According to r2SCAN+D3(BJ), InBi2Te4 in R3m (R3m order with 30% unlike pairs) has a calculated density of 7.427 g/cm3, an average distance from each atom to its closest neighbor of 3.059 Å, a lattice parameter along the a axis of 4.362 Å and a lattice parameter c of 84.93 Å.

At the r2SCAN meta-GGA level, PtLi7 in Fm-3m, cubic shows a calculated density of 3.270 g/cm3, an average distance from each atom to its closest neighbor of 2.797 Å, a lattice parameter along the a axis of 7.910 Å and a mean bond length between the Li site and its 12 nearest neighbours of 2.797 Å.

According to r2SCAN meta-GGA, MgLuAg2 in P4/mmm, tetragonal has a calculated density of 8.510 g/cm3, an average distance from each atom to its closest neighbor of 2.944 Å, a lattice parameter along the a axis of 3.434 Å, a lattice parameter c of 6.866 Å and a mean bond length between the Lu site and its 14 nearest neighbours of 3.207 Å.

At the r2SCAN meta-GGA level, potassium hexachlorotantalate(IV) (K2TaCl6) in Fm-3m, cubic (-1% biaxial strain in the (110) plane) shows a calculated density of 3.301 g/cm3, an average distance from each atom to its closest neighbor of 2.634 Å, a smallest first-neighbour distance of potassium of 3.455 Å, a d_max from K to its first coordination shell of 3.516 Å and a (110) out-of-plane strain of 0.749 %. In experiments on unstrained K2TaCl6 (phase not stated), the density is 3.017 g/cm³.

According to DFT (PBEsol), ScBN2 in P3m1, trigonal has a calculated density of 3.481 g/cm3, an average distance from each atom to its closest neighbor of 1.688 Å, a lattice parameter along the a axis of 3.044 Å, a lattice parameter c of 4.980 Å and a mean bond length between the Sc site and its 4 nearest neighbours of 2.008 Å.

According to r2SCAN meta-GGA, Tl2CdPbS4 in I-42m, tetragonal has a calculated density of 6.704 g/cm3, an average distance from each atom to its closest neighbor of 2.739 Å, a lattice parameter along the a axis of 7.878 Å, a lattice parameter c of 6.837 Å and a mean bond length between the Pb site and its 4 nearest neighbours of 2.521 Å.

According to r2SCAN meta-GGA, InNbPt2 in P4/mmm, tetragonal has a calculated density of 14.65 g/cm3, an average distance from each atom to its closest neighbor of 2.843 Å, a lattice parameter along the a axis of 2.912 Å, a lattice parameter c of 7.991 Å and a mean bond length between the In site and its 12 nearest neighbours of 2.916 Å.

According to rVV10, CdAsI in P21/m, monoclinic has a calculated density of 5.011 g/cm3, an average distance from each atom to its closest neighbor of 2.697 Å, a lattice parameter along the a axis of 4.510 Å, a b-axis lattice constant of 4.164 Å, a lattice parameter c of 11.31 Å and a lattice angle β of the conventional cell of 101.4 °.

According to DFT (PBEsol), cadmium orthosilicate (Cd2SiO4) in I4/mmm, tetragonal has a calculated density of 7.163 g/cm3, an average distance from each atom to its closest neighbor of 1.930 Å, a lattice parameter along the a axis of 3.522 Å, a lattice parameter c of 11.85 Å and a mean bond length between the Cd site and its 9 nearest neighbours of 2.480 Å.

According to DFT (PBEsol), Cs2AgAuS2 in Pmma, orthorhombic has a calculated density of 6.261 g/cm3 and an average distance from each atom to its closest neighbor of 2.848 Å.

At the DFT (PBEsol) level, Fe3Co3Pt2 in Pmm2, orthorhombic shows a calculated density of 12.39 g/cm3, an average distance from each atom to its closest neighbor of 2.367 Å, a lattice parameter along the a axis of 4.607 Å, a b-axis lattice constant of 4.631 Å, a lattice parameter c of 4.612 Å and a mean bond length between the Fe site and its 14 nearest neighbours of 2.683 Å.

According to HSE06 hybrid DFT, Pb2CdBeS4 in P3m1, trigonal has a calculated density of 5.235 g/cm3, an average distance from each atom to its closest neighbor of 2.488 Å, a lattice parameter along the a axis of 3.966 Å, a lattice parameter c of 15.46 Å and an avg. 1NN shell distance (S site) of 2.610 Å.

At the r2SCAN meta-GGA level, columbite-type cadmium metaniobate shows a calculated density of 5.816 g/cm3, an average distance from each atom to its closest neighbor of 1.909 Å, a lattice parameter along the a axis of 14.86 Å, a b-axis lattice constant of 5.893 Å, a lattice parameter c of 5.141 Å and a mean bond length between the Cd site and its 6 nearest neighbours of 2.300 Å. When it is measured, the density is 5.93 g/cm³ (single crystal, 290 K) and a = 14.782 Å (powder X-ray diffraction, on the paper's own axes).

According to r2SCAN meta-GGA, La2Ir3CuGa4 in P-4m2 has a calculated density of 10.55 g/cm3, an average distance from each atom to its closest neighbor of 2.657 Å, a lattice parameter along the a axis of 4.245 Å, a lattice parameter c of 10.46 Å and an avg. 1NN shell distance (Ga site) of 2.517 Å.

At the DFT (PBEsol) level, Ti4IrZn3 in Pmmm, orthorhombic shows a calculated density of 8.177 g/cm3, an average distance from each atom to its closest neighbor of 2.686 Å, a lattice parameter along the a axis of 3.546 Å, a b-axis lattice constant of 4.080 Å, a lattice parameter c of 8.138 Å and an avg. 1NN shell distance (Ti site) of 2.843 Å.

According to r2SCAN meta-GGA, RuAsTe in P21, monoclinic has a calculated density of 8.433 g/cm3, an average distance from each atom to its closest neighbor of 2.509 Å, a lattice parameter along the a axis of 6.368 Å, a b-axis lattice constant of 6.332 Å, a lattice parameter c of 6.457 Å and a lattice angle β of the conventional cell of 113.3 °. Experimentally, RuAsTe (arsenopyrite type, P21/c) has a density of 8.58 g/cm³ (298 K, X-ray density).

At the r2SCAN meta-GGA level, Pd2Cu3Au3 in P2/m, monoclinic shows a calculated density of 13.90 g/cm3, an average distance from each atom to its closest neighbor of 2.673 Å, a lattice parameter along the a axis of 4.643 Å, a b-axis lattice constant of 2.832 Å, a lattice parameter c of 9.131 Å and a lattice angle β of the conventional cell of 98.30 °.

At the r2SCAN meta-GGA level, silver gallium telluride (AgGaTe2) in P3m1, trigonal shows a calculated density of 6.580 g/cm3, an average distance from each atom to its closest neighbor of 2.760 Å, a lattice parameter along the a axis of 4.089 Å, a lattice parameter c of 7.543 Å and an avg. 1NN shell distance (Te site) of 2.845 Å. When AgGaTe2 (chalcopyrite, I-42d) is measured, the density is 5.96 g/cm³.

At the DFT (PBEsol) level, Pd3B2 in Imma shows a calculated density of 9.409 g/cm3, an average distance from each atom to its closest neighbor of 2.121 Å, a lattice parameter along the a axis of 2.925 Å, a b-axis lattice constant of 5.745 Å, a lattice parameter c of 14.32 Å and an avg. 1NN shell distance (Pd site) of 2.189 Å.

At the r2SCAN meta-GGA level, ZnIn2SnSb4 in Pmm2 shows a calculated density of 5.580 g/cm3 and an average distance from each atom to its closest neighbor of 2.746 Å.

According to DFT (PBEsol), PbAuF5 in P-1, triclinic has a calculated density of 5.758 g/cm3, an average distance from each atom to its closest neighbor of 2.043 Å, a lattice parameter along the a axis of 4.620 Å, a b-axis lattice constant of 5.433 Å, a lattice parameter c of 6.200 Å and a mean bond length between the Pb site and its 6 nearest neighbours of 2.427 Å.

At the r2SCAN meta-GGA level, Sc2MnPt9 in I4/mmm, tetragonal (I4/mmm order with 67% unlike pairs) (remark: not the ground state) shows a calculated density of 16.95 g/cm3, an average distance from each atom to its closest neighbor of 2.785 Å, a lattice parameter along the a axis of 5.602 Å and a lattice parameter c of 23.73 Å.

At the r2SCAN meta-GGA level, PdAu2Sn4 in R-3m, rhombohedral shows a calculated density of 10.04 g/cm3, an average distance from each atom to its closest neighbor of 2.770 Å, a lattice parameter along the a axis of 4.438 Å, a lattice parameter c of 28.36 Å and a mean bond length between the Au site and its 8 nearest neighbours of 2.876 Å.

At the DFT (PBEsol) level, Al4NP2As in Pm shows a calculated density of 2.997 g/cm3, an average distance from each atom to its closest neighbor of 2.152 Å, a lattice parameter along the a axis of 6.027 Å, a b-axis lattice constant of 3.684 Å, a lattice parameter c of 6.459 Å and a lattice angle β of the conventional cell of 90.47 °.

At the DFT (PBEsol) level, wurtzite ZnO in P63mc shows a calculated density of 5.697 g/cm3, an average distance from each atom to its closest neighbor of 1.973 Å, a lattice parameter along the a axis of 3.238 Å, a lattice parameter c of 5.225 Å and a mean bond length between the Zn site and its 4 nearest neighbours of 1.975 Å. Measurements on it find a density of 5.6 g/cm³ (zincite, synthetic) and a = 3.25 Å (wurtzite, bulk).

At the DFT (PBEsol) level, CdZrF6 in R-3 shows a calculated density of 3.543 g/cm3.

At the r2SCAN meta-GGA level, Hf4Co2NiPt in Pmm2 shows a calculated density of 13.74 g/cm3, an average distance from each atom to its closest neighbor of 2.616 Å, a lattice parameter along the a axis of 3.252 Å, a b-axis lattice constant of 4.134 Å, a lattice parameter c of 19.52 Å and a mean bond length between the Pt site and its 9 nearest neighbours of 2.742 Å.

At the DFT (PBEsol) level, CuAsSe4 in C2/c, monoclinic shows a calculated density of 5.158 g/cm3, an average distance from each atom to its closest neighbor of 2.321 Å, a lattice parameter along the a axis of 9.177 Å, a b-axis lattice constant of 7.673 Å, a lattice parameter c of 8.427 Å and a lattice angle β of the conventional cell of 99.58 °.

At the HSE06 hybrid DFT level, Rb3K2CuAsP in R-3m, rhombohedral (R-3m order with 100% unlike pairs) shows a calculated density of 3.230 g/cm3, an average distance from each atom to its closest neighbor of 3.020 Å, a lattice parameter along the a axis of 5.815 Å and a lattice parameter c of 53.09 Å.

According to HSE06 hybrid DFT, Mg3Hg2S4Te in Imm2, orthorhombic has a calculated density of 4.715 g/cm3, an average distance from each atom to its closest neighbor of 2.517 Å, a lattice parameter along the a axis of 4.214 Å, a b-axis lattice constant of 4.218 Å, a lattice parameter c of 28.93 Å and a mean bond length between the Mg site and its 4 nearest neighbours of 2.516 Å.

At the HSE06 hybrid DFT level, CaNb2O6 in P4/mmm shows a calculated density of 4.481 g/cm3, an average distance from each atom to its closest neighbor of 2.026 Å, a lattice parameter along the a axis of 3.894 Å, a lattice parameter c of 7.867 Å and a mean bond length between the Nb site and its 6 nearest neighbours of 1.964 Å. When CaNb2O6 (Pbcn) is measured, the density is 4.72 g/cm³.

According to r2SCAN meta-GGA, HfRuRhIn in P42/mmc, tetragonal has a calculated density of 12.51 g/cm3 and an average distance from each atom to its closest neighbor of 2.778 Å.